Calculated properties

SrFe₂Se₄ (I4/m, #87), biaxial ε_∥ = +0.8%, (001) plane by HSE06 -> mean density of states in a window of roughly ±0.2 eV centred on E_F 0.239 states/eV per atom, electron spin polarization in an energy window around E_F 100 %, highest spin magnetic moment among all atomic sites 2.870 Bohr magnetons
MnFe₃PtNi (Pmm2, #25), at a pressure of 7.5 GPa by r2SCAN -> mean density of states in a window of roughly ±0.2 eV centred on E_F 0.440 states/eV per atom, electron spin polarization in an energy window around E_F -35.28 %, highest spin magnetic moment among all atomic sites 3.556 Bohr magnetons
Mn₂Fe₅Zn (I4/mmm, #139) by r2SCAN (remark: doubtful: it relaxed to a cell whose proportions differ from the given one's by over 8%) -> mean density of states in a window of roughly ±0.2 eV centred on E_F 0.650 states/eV per atom, electron spin polarization in an energy window around E_F -47.02 %, Voigt–Reuss–Hill shear modulus 57.18 GPa, Young's modulus E in the Hill approximation 149.7 GPa, elastic modulus C11 166.1 GPa, elastic modulus C12 113.5 GPa
Mo₃Rh₄Co (Cmm2, #35) by OFR2 -> mean density of states in a window of roughly ±0.2 eV centred on E_F 1.086 states/eV per atom
MnFeCo2Ni4 (Pmm2), -4.5% biaxial strain in the (001) plane by LDA -> mean density of states in a window of roughly ±0.2 eV centred on E_F 1.167 states/eV per atom, electron spin polarization in an energy window around E_F -10.98 %, highest spin magnetic moment among all atomic sites 2.946 Bohr magnetons
VCu₆In (P4/mmm, #123) by LDA (remark: not the ground state) -> mean density of states in a window of roughly ±0.2 eV centred on E_F 0.642 states/eV per atom, electron spin polarization in an energy window around E_F 19.20 %, highest spin magnetic moment among all atomic sites 1.171 Bohr magnetons
Co7Au (Fm-3m) by revTPSS -> mean density of states in a window of roughly ±0.2 eV centred on E_F 1.225 states/eV per atom, electron spin polarization in an energy window around E_F -78.26 %, highest spin magnetic moment among all atomic sites 1.756 Bohr magnetons
PtNO₂F₆ (Cmmm, #65) by LDA -> mean density of states in a window of roughly ±0.2 eV centred on E_F 0.842 states/eV per atom, electron spin polarization in an energy window around E_F -36.64 %, highest spin magnetic moment among all atomic sites 0.232 Bohr magnetons
Y₃ScGa₄ (Im-3m, #229) by HSE06 -> mean density of states in a window of roughly ±0.2 eV centred on E_F 0.294 states/eV per atom
WPd (P4/nmm, #129) by SCAN -> mean density of states in a window of roughly ±0.2 eV centred on E_F 0.993 states/eV per atom, ⟨v_F⟩ 2.943 10⁵ m/s
Ti2MoPd (P4/mmm) by optB88-vdW -> mean density of states in a window of roughly ±0.2 eV centred on E_F 0.664 states/eV per atom, ⟨v_F⟩ 3.168 10⁵ m/s
USi3 (Pm-3m), +1.5% biaxial strain in the (001) plane, other dimensions held by PBEsol -> mean density of states in a window of roughly ±0.2 eV centred on E_F 0.806 states/eV per atom, ⟨v_F⟩ 4.188 10⁵ m/s, E_strained − E_unstrained 7.505 meV/atom, half-trace of the in-plane stress tensor (compression negative) 4.842 GPa
LaNiO₂ (P4/mmm, #123), uniaxial strain ε = +2.4% along [001] by optPBE-vdW -> mean density of states in a window of roughly ±0.2 eV centred on E_F 0.322 states/eV per atom, ⟨v_F⟩ 4.664 10⁵ m/s, electron spin polarization in an energy window around E_F -14.19 %, highest spin magnetic moment among all atomic sites 0.157 Bohr magnetons
Mn4Pt2CuAg (C222) by HSE06 -> mean density of states in a window of roughly ±0.2 eV centred on E_F 0.308 states/eV per atom, electron spin polarization in an energy window around E_F -1.58 %, highest spin magnetic moment among all atomic sites 4.477 Bohr magnetons
PdAuIn₄ (P4/mmm, #123) by WC -> mean density of states in a window of roughly ±0.2 eV centred on E_F 0.342 states/eV per atom
Ge₂Si (P-62m, #189) by r2SCAN -> mean density of states in a window of roughly ±0.2 eV centred on E_F 0.416 states/eV per atom
CuInSn (F-43m, #216) by PBEsol -> mean density of states in a window of roughly ±0.2 eV centred on E_F 0.363 states/eV per atom, ⟨v_F⟩ 11.74 10⁵ m/s
Hf4Zr2GaBi2 (Amm2) by HISS -> mean density of states in a window of roughly ±0.2 eV centred on E_F 0.197 states/eV per atom
InGa₂ (I4/mmm, #139), uniaxial strain ε = +1% along [100] by HSE06 (remark: doubtful: the k-mesh, or the interpolation on it, may be too coarse) -> mean density of states in a window of roughly ±0.2 eV centred on E_F 0.311 states/eV per atom, ⟨v_F⟩ 13.16 10⁵ m/s
Co₃Ni₂Cu (P3m1, #156) by LDA (VWN) -> mean density of states in a window of roughly ±0.2 eV centred on E_F 0.987 states/eV per atom, electron spin polarization in an energy window around E_F -65.18 %, highest spin magnetic moment among all atomic sites 1.658 Bohr magnetons
NbCuAl (Imma, #74), with the lattice vectors of ZrCuAl by LDA -> mean density of states in a window of roughly ±0.2 eV centred on E_F 0.616 states/eV per atom
GeBi2Se4 (R-3m), -1.6% biaxial strain in the (0001) plane by LDA -> mean density of states in a window of roughly ±0.2 eV centred on E_F 0.443 states/eV per atom
Sc₄Co₂NiZn (R-3m, #166), under uniaxial strain of +4.5% in the [1-100] direction, other dimensions fixed by PBEsol -> mean density of states in a window of roughly ±0.2 eV centred on E_F 0.728 states/eV per atom, E_strained − E_unstrained 15.93 meV/atom, σ_uniaxial (tensile > 0) 6.898 GPa
Ti₂Te₃ (R-3, #148), biaxial ε_∥ = +3%, (10-10) plane by LDA (VWN) -> mean density of states in a window of roughly ±0.2 eV centred on E_F 0.852 states/eV per atom
Au₇Ge (Fm-3m, #225) by PBEsol+SOC (remark: doubtful) -> mean density of states in a window of roughly ±0.2 eV centred on E_F 0.338 states/eV per atom
Co₂Ni₂In₂BiSb (Pm, #6) by PBEsol -> mean density of states in a window of roughly ±0.2 eV centred on E_F 0.628 states/eV per atom
FePd₃ (I4/mmm, #139) by PBEsol+SOC -> mean density of states in a window of roughly ±0.2 eV centred on E_F 0.748 states/eV per atom, highest spin magnetic moment among all atomic sites 3.192 Bohr magnetons, maximum on-site orbital magnetic moment (absolute value) 0.078 Bohr magnetons [experiment: FePd3 (AuCu3 type, Pm-3m): ordered moment 2.73 μB (for Fe, literature value, atomic order possibly incomplete)]
L12 TiPt₃ (Pm-3m, #221) by optB88-vdW (remark: doubtful) -> mean density of states in a window of roughly ±0.2 eV centred on E_F 0.543 states/eV per atom
PtNb₂S₆ (C2/m, #12), biaxial ε_∥ = -1.2%, (001) plane by r2SCAN+D3(BJ) -> mean density of states in a window of roughly ±0.2 eV centred on E_F 0.142 states/eV per atom, E_strained − E_unstrained 2.538 meV/atom, half-trace of the in-plane stress tensor (compression negative) -1.623 GPa
SrPd₅Ge₂ (Immm, #71) by optB86b-vdW -> mean density of states in a window of roughly ±0.2 eV centred on E_F 0.429 states/eV per atom
U2PN2 (P-3m1) by PBEsol+SOC -> mean density of states in a window of roughly ±0.2 eV centred on E_F 1.940 states/eV per atom, highest spin magnetic moment among all atomic sites 0.597 Bohr magnetons, maximum on-site orbital magnetic moment (absolute value) 0.999 Bohr magnetons [experiment: ordered moment 1.7 μB (for U, 4 K, neutron diffraction)]
CoPtGeSi (Pmc21), +1.8% shear strain between [001] and [100] by mBEEF -> mean density of states in a window of roughly ±0.2 eV centred on E_F 0.194 states/eV per atom